- Sc₂Ni₂Sn in P4/mbm, tetragonal: r2SCAN+rVV10 calculated band-gap energy 0.00 eV
- LiCoMnO₄ in Imma, orthorhombic, neutral oxygen vacancy, at the O-rich extreme: r2SCAN E_f 3.81 eV
- Gd2CF2 in P-3m1: HSE06 calculated min. direct gap 1.88 eV, calculated band gap including spin-orbit coupling 1.84 eV
- Ag24CrSb7O32 in P1: r2SCAN V/N 13.8 Å^3/atom
- Te2O3F2 in P-1: HSE06+D3 magnetization M 0.00 μB per atom
- In4Se3S2 in C2/m: r2SCAN+rVV10 V/N 28.4 Å^3/atom
- Heusler Pd₂MnSb in Fm-3m, cubic: r2SCAN maximum magnetic moment on an individual atom 4.26 μB, net magnetization 0.78 T, magnitude of the spin polarisation of the Fermi-level density of states 8 %, energy by which FM order is favored over the best competing order 24 meV per magnetic atom; vs experiment: ordered moment = 4.4 μB (for Mn, magnetic and neutron diffraction study), saturation moment per atom = 1.1 μB (powder)
- V₂Sb (100) surface in I4/mmm, tetragonal: r2SCAN (remark: on (100), next to V) H₂O dissociation barrier relative to the adsorbed molecule at the r2SCAN level 0.22 eV, r2SCAN final-state (FS) energy of H₂O split into neighbouring adsorbates -3.51 eV
- Fe₁₃Pt₃ (001) surface in Amm2, orthorhombic, slab: large: RPBE DFT-RPBE adsorption energy E_ads of O -0.736 eV
- Y₂AgSe (010) surface in Cmcm, orthorhombic: r2SCAN specific surface energy 0.58 J/m^2
- thortveitite-type indium disilicate, neutral oxygen vacancy, at the O-rich extreme: HSE06 E_f 5.23 eV
- Ruddlesden-Popper strontium orthotitanate: r2SCAN+U+rVV10 volumetric mass density 5.05 g/cm3, energy relative to the most stable decomposition products -10 meV per atom; vs experiment: density = 4.7 g/cm³
- L12 Ni₃Pt in Pm-3m, cubic: r2SCAN maximum magnetic moment on an individual atom 0.90 μB, net magnetization 0.70 T, magnitude of the spin polarisation of the Fermi-level density of states 76 %, energy by which FM order is favored over the best competing order 82 meV per magnetic atom; vs experiment: saturation moment per atom = 0.415 μB (Cu3Au type, 0 K, ordered state)
- brownmillerite barium indate: HSE06 calculated min. direct gap 2.29 eV, volumetric mass density 6.36 g/cm3, energy relative to the most stable decomposition products -6 meV per atom; vs experiment: optical gap = 2.94 eV (at an unstated temperature, by diffuse reflectance spectroscopy, on a polycrystal)
- BaLa2ZnS5 in I4/mcm: r2SCAN+rVV10 elastic shear modulus 37 GPa, Young's modulus (Y) 93 GPa
- HoAgTe₂ in P-42₁m, tetragonal: r2SCAN elastic shear modulus 23 GPa, Young's modulus (Y) 59 GPa